DFT results

As measured, Cu2O (Pn-3m) has a bulk modulus of 105.7 GPa (Cu2O type, 293 K, adiabatic, Hill average from single-crystal elastic constants, ultrasonic pulse). Within WC, cuprite Cu<sub>2</sub>O is found to have a compression modulus of 131 GPa. Within WC, a 2D form of TaS<sub>2</sub> (under an in-plane biaxial strain of +2%) is found to have a calculated E<sub>g</sub> of 0.00 eV. Experimentally, ZnGeN2 (Pna21) has a volume of 11.40 Å³/atom (diffraction). Within r2SCAN+D3(BJ), ZnGeN2 (P-6m2) is found to have a volume of 12.6 A^3/atom. SnSi2O6 (C2) (+1.2% biaxial strain in the (100) plane) was studied in revPBE+D3(BJ), where its calculated lowest direct band-gap energy E<sub>dir</sub> equals 3.607 eV. Within DFT-PBEsol, HfSnSi<sub>2</sub>O<sub>8</sub> (I-4m2) is found to have a lowest optical phonon frequency at Γ (imaginary shown as negative) of 134.6 cm⁻¹ and a direction-averaged optical dielectric constant of 3.975. Within DFT-r2SCAN, LuInGa<sub>2</sub>O<sub>6</sub> (P-3m1) (in the ScInGa<sub>2</sub>O<sub>6</sub> lattice) (remark: doubtful) is found to have an orientationally averaged effective hole mass (harmonic average) of 1.717 m_e. Within SCAN, HfTi<sub>3</sub>O<sub>8</sub> (P2/m) (remark: doubtful: it includes the strain energy of another functional's geometry) is found to have a formation enthalpy of -3.50 eV/atom. KNaVF6 (F-43m) was studied in DFT-PBEsol, where its density of states N(E) averaged over approximately E<sub>F</sub> ± 0.2 eV equals 0.818 states/eV per atom, its spin polarization near E<sub>F</sub> equals 100 % and its maximum local spin moment equals 0.945 Bohr magnetons. Ga<sub>7</sub>AlN<sub>8</sub> (P3m1) ((0001)-plane biaxial strain: +2%, cell clamped out of plane) was studied in DFT-PBEsol, where its calculated lowest direct band-gap energy E<sub>dir</sub> equals 1.835 eV. In experiments on ZrTiO4 (alloy, Pbcn), the band gap is 3.65 eV (diffuse reflectance at room temperature). Within HSE03, ZrTiO<sub>4</sub> (P2<sub>1</sub>2<sub>1</sub>2) is found to have a calculated lowest direct band-gap energy E<sub>dir</sub> of 3.963 eV. InBTeF<sub>4</sub> (F-43m) was studied in PET-MAD-S 1.6 (machine-learned potential), where its lowest optical phonon frequency at Γ (imaginary shown as negative) equals 36.84 cm⁻¹. Within LDA (VWN), Ru<sub>2</sub>Co (P6<sub>3</sub>/mmc) is found to have a density of states N(E) averaged over approximately E<sub>F</sub> ± 0.2 eV of 1.070 states/eV per atom, a spin polarization near E<sub>F</sub> of 2.91 % and a maximum local spin moment of 0.900 Bohr magnetons. Experimentally, Al0.5In0.5N (alloy, wurtzite, P63mc) has an optical gap of 2.56 eV (film, sputtered on sapphire, degenerate n-type 10^20-10^21 cm-3, Burstein-Moss shifted). Within GW (G₀W₀@PBE), InAlN<sub>2</sub> (P3m1) (ε_[1-100] = +1.5%, uniaxial) is found to have a calculated E<sub>g</sub> of 1.77 eV. Within PBE+D3(BJ), CrBr2 (P-3m1) is found to have a magnetization M of 1.33 μ_B/atom. Within SCAN, Ge<sub>2</sub>Ga<sub>2</sub>S<sub>5</sub> (P-3m1) (remark: doubtful: it includes the strain energy of another functional's geometry) is found to have a formation enthalpy of -0.45 eV/atom. hexagonal VB<sub>2</sub> was studied in DFT-PBEsol, where its density of states N(E) averaged over approximately E<sub>F</sub> ± 0.2 eV equals 0.391 states/eV per atom and its Fermi-surface average of v<sub>F</sub> equals 5.032 10⁵ m/s.